DFT results

At the hybrid DFT (HSE06) level, InCdTiCl6 (space group P312) shows a cell parameter a of 6.686 Å, a lattice parameter c of 6.969 Å, a crystal density of 3.002 g/cm^3, an average nearest-neighbor distance of 2.551 Å and a minimum nearest-neighbour distance of 2.439 Å. According to DFT (r2SCAN), HfNiGe (space group Pnma) has a cell parameter a of 6.490 Å, a b of 3.848 Å, a lattice parameter c of 7.270 Å, a crystal density of 11.33 g/cm^3, an average nearest-neighbor distance of 2.505 Å and a minimum nearest-neighbour distance of 2.398 Å. As measured, it has a = 6.5, b = 3.81, c = 7.29 Å (quoted from experiment, on the paper's own axes). According to DFT (r2SCAN), Sn substituting for Ti (site 1 of 3) in Ti3NbAl2N2 (space group P3m1) (1 in 12) has a cell parameter a of 2.989 Å, a lattice parameter c of 14.03 Å, an avg. dopant–NN distance (3 neighbors) of 2.580 Å and a per-atom volume change ΔV/V_0 of 1.884 %. At the DFT (r2SCAN) level, CdZn5S4Te2 (space group P3m1) shows a cell parameter a of 4.040 Å and a lattice parameter c of 19.90 Å. According to DFT (r2SCAN), Co substituting for Ge in FeGe2 (space group I4/mcm) (1 in 16) has a cell parameter a of 5.929 Å, a lattice parameter c of 4.866 Å, an avg. dopant–NN distance (15 neighbors) of 2.856 Å and a per-atom volume change ΔV/V_0 of -0.800 %. At the DFT (r2SCAN) level, PdNi4Cu4 (space group I4/mmm) shows a cell parameter a of 7.585 Å, a lattice parameter c of 3.582 Å, a crystal density of 9.594 g/cm^3, an average nearest-neighbor distance of 2.431 Å and a minimum nearest-neighbour distance of 2.369 Å. According to DFT (r2SCAN), SnGe11 (space group C222) has a cell parameter a of 5.753 Å, a b of 17.25 Å and a lattice parameter c of 5.754 Å. According to DFT (r2SCAN), Y3Ir2Ga9 (space group C2/m) has a cell parameter a of 13.06 Å, a b of 9.427 Å and a lattice parameter c of 4.235 Å. At the DFT (r2SCAN) level, Y3RuAl3Sn2 (space group P31m) shows a cell parameter a of 7.232 Å and a lattice parameter c of 4.363 Å. At the DFT (r2SCAN) level, a calcium-on-strontium substitution (5-fold site) in Sr5InGa5 (space group P-6m2) (1 in 15) shows a cell parameter a of 5.802 Å, a lattice parameter c of 10.47 Å, an avg. dopant–NN distance (5 neighbors) of 3.257 Å and a per-atom volume change ΔV/V_0 of -1.023 %. At the hybrid DFT (HSE06) level, ScCuSe2 (space group C2/m) shows a cell parameter a of 14.46 Å, a b of 3.905 Å, a lattice parameter c of 6.729 Å, a crystal density of 5.253 g/cm^3, an average nearest-neighbor distance of 2.502 Å and a conventional-cell β of 117.5 °. Experiment gives ScCuSe2 (trigonal, P-3) a density of 5.39 g/cm³ (X-ray). According to DFT (r2SCAN), a cobalt-on-platinum substitution (next to 4 Pt and 8 Ti) in Ti5Pt3 (space group Cmmm) (1 in 12) has a cell parameter a of 7.809 Å, a b of 8.242 Å, a lattice parameter c of 3.890 Å, an avg. dopant–NN distance (12 neighbors) of 2.742 Å and a per-atom volume change ΔV/V_0 of -0.767 %.